Formula & Symmetry & Case & experiment & Functional & Remark & Result \\
\hline
Au1 Cu1 Mg1 Sn1 & F-43m, No. 216 & keeping the MgNiCuSn lattice & - & HSE06 & - & DOS near E$_{F}$ (about ±0.2 eV) 0.173 states/eV per atom; avg. Fermi velocity v$_{F}$ 11.02 10⁵ m/s \\
HfPt7 & Fm-3m & - & - & SCAN & - & computed band-gap energy 0.0 eV \\
La1 Se6 Sr2 Ta1 & R-3, No. 148 & - & - & optB86b-vdW & doubtful: it includes the strain energy of another functional's geometry & formation energy -1.5 eV atom⁻¹ \\
NbGa & Cmcm & - & - & r²SCAN & - & density 8.196 g/cm^3; ⟨d$_{NN}$⟩ 2.540 Å; unit-cell parameter a 3.542 Å; cell parameter along the b axis 9.928 Å; lattice parameter c 3.748 Å; average distance from the Ga site to its 2 nearest neighbors 2.442 Å \\
Ge1 O4 Ti1 & Cc, No. 9 & - & - & SevenNet-0 (machine-learned potential) & without LO-TO splitting & ω$_{max}$(Γ) 983 1/cm \\
Ti4MoWC4 & Pm & -0.75% biaxial strain in the (001) plane & - & HSE06 & - & computed band-gap energy 0.0 eV \\
P1 W1 & P-6m2, No. 187 & - & P1 W1 (MnP-type, Pnma): density = 12.3 g/cm³ & r²SCAN & - & density 12.34 g/cm^3; ⟨d$_{NN}$⟩ 2.456 Å; unit-cell parameter a 3.234 Å; lattice parameter c 3.192 Å; minimum distance from W to any other atom 2.456 Å \\
Al6P4AsSb & P3m1 & - & - & HISS & - & cell volume per atom 22 Å^3/atom \\
Ba3 Hf2 O9 Pb1 & P-3m1, No. 164 & - & - & PBEsol & - & compression modulus 152 GPa \\
Ag1 As1 Au1 Cs4 P1 & Cm, No. 8 & - & - & r²SCAN & doubtful & average high-frequency dielectric constant 6.225; polarization-averaged long-wavelength refractive index 2.495 \\
SrCo2In2 & I4/mmm & - & - & PET-OMat-S (machine-learned potential) & - & formation energy 0.0 eV atom⁻¹ \\
Be1 Hg1 S2 & P-4m2, No. 115 & uniaxial [001] strain of -2.25%, laterally clamped & - & r²SCAN & - & ⟨d$_{NN}$⟩ 2.237 Å; shortest Hg–neighbor distance in the first coordination shell 2.521 Å; longest Hg bond length in the first coordination shell 2.521 Å \\
Al1 As2 Ga3 P2 & Fmm2, No. 42 & - & - & r²SCAN & - & unit-cell parameter a 7.865 Å; cell parameter along the b axis 7.867 Å; lattice parameter c 11.13 Å; density 4.320 g/cm^3; ⟨d$_{NN}$⟩ 2.395 Å \\
NaTlSe2 & P-6m2 & - & - & PBEsol & without LO-TO splitting & ω$_{max}$(Γ) 196 1/cm \\
Ge1 Mg4 Mn4 Si3 & I4mm, No. 107 & uniaxially strained by +1% along [110] & - & HISS & not the ground state; doubtful & strain energy per atom 0.555 meV/atom; applied uniaxial stress (σ > 0 for tension) 1.071 GPa \\
Ag1 Al5 & P-3m1, No. 164 & - & - & PET-OMat-S (machine-learned potential) & - & single-crystal elastic constant C44 28.81 GPa; polycrystalline Poisson's ratio ν (Hill average) 0.345; speed of sound (longitudinal, polycrystalline) 5.248 km s⁻¹; S-wave velocity of the polycrystalline material 2.550 km s⁻¹; Debye temperature from elastic constants 334.4 K \\
rutile IrO$_{2}$ & - & uniaxial [001] strain of +3%, laterally clamped & - & r²SCAN & - & ⟨d$_{NN}$⟩ 1.972 Å; shortest Ir–neighbor distance in the first coordination shell 1.972 Å; longest Ir bond length in the first coordination shell 2.023 Å \\
YC8 & P6/mmm & - & - & optB86b-vdW & - & formation energy 0.0 eV atom⁻¹ \\
Mg2TiSn & P4/mmm & - & - & PBEsol & - & Debye temperature from elastic constants 404.9 K \\
Pt1 Ta1 & Pmma, No. 51 & - & - & HSE06 & - & lowest Γ-point phonon frequency excluding acoustic modes (imaginary reported as negative) 49.47 1/cm \\
Hf1 S2 Se2 Sn1 & Imm2, No. 44 & - & - & PBEsol & - & cell volume per atom 24 Å^3/atom \\
Ba1 F1 Na1 Te1 & P4/nmm, No. 129 & - & - & N12 & - & compression modulus 33 GPa \\
Al4 As2 P1 Sb1 & I-42m, No. 121 & uniaxial [100] strain of +3%, laterally clamped & - & HSE06 & - & computed band-gap energy 1.8 eV \\
H & I4/mmm, No. 139 & - & H2 (P63/mmc): band gap = 14.5 eV (vacuum-ultraviolet absorption) & HSE06+D3 & - & computed lowest direct band-gap energy E$_{dir}$ 11.17 eV \\
Fr2 Ga2 O1 Sb2 & C2/m, No. 12 & - & - & r²SCAN & - & hole effective mass (harmonic mean over directions) 1.237 m₀ \\
S3 Se1 Te3 Y4 & C2, No. 5 & - & - & vdW-DF-cx & - & cell volume per atom 28 Å^3/atom \\
Al5 W1 & R32, No. 155 & - & - & HSE06 & without LO-TO splitting & ω$_{max}$(Γ) 411 1/cm \\
Rh1 V1 & P4/mmm, No. 123 & - & volume = 13.58 Å³/atom (diffraction) & MACE-MPA-0 (machine-learned potential) & - & cell volume per atom 14 Å^3/atom \\
Ag1 Si1 Y1 & P6$_{3}$mc, No. 186 & - & - & PBEsol & - & lowest Γ-point phonon frequency excluding acoustic modes (imaginary reported as negative) 91.78 1/cm \\
Be1 Mg1 Se4 Zn2 & R3m, No. 160 & - & - & HSE06 & - & density 4.451 g/cm^3; ⟨d$_{NN}$⟩ 2.390 Å; unit-cell parameter a 3.973 Å; lattice parameter c 39.29 Å; average distance from the Se site to its 4 nearest neighbors 2.443 Å \\
Hf1 Mo1 Si1 & Fmmm, No. 69 & - & - & PET-OMAD-S (machine-learned potential) & - & formation energy -0.6 eV atom⁻¹ \\
Br2 Cs1 Rb1 & P-3m1, No. 164 & superlattice, 2/2 stacking & - & r²SCAN & - & cell volume per atom 45 Å^3/atom \\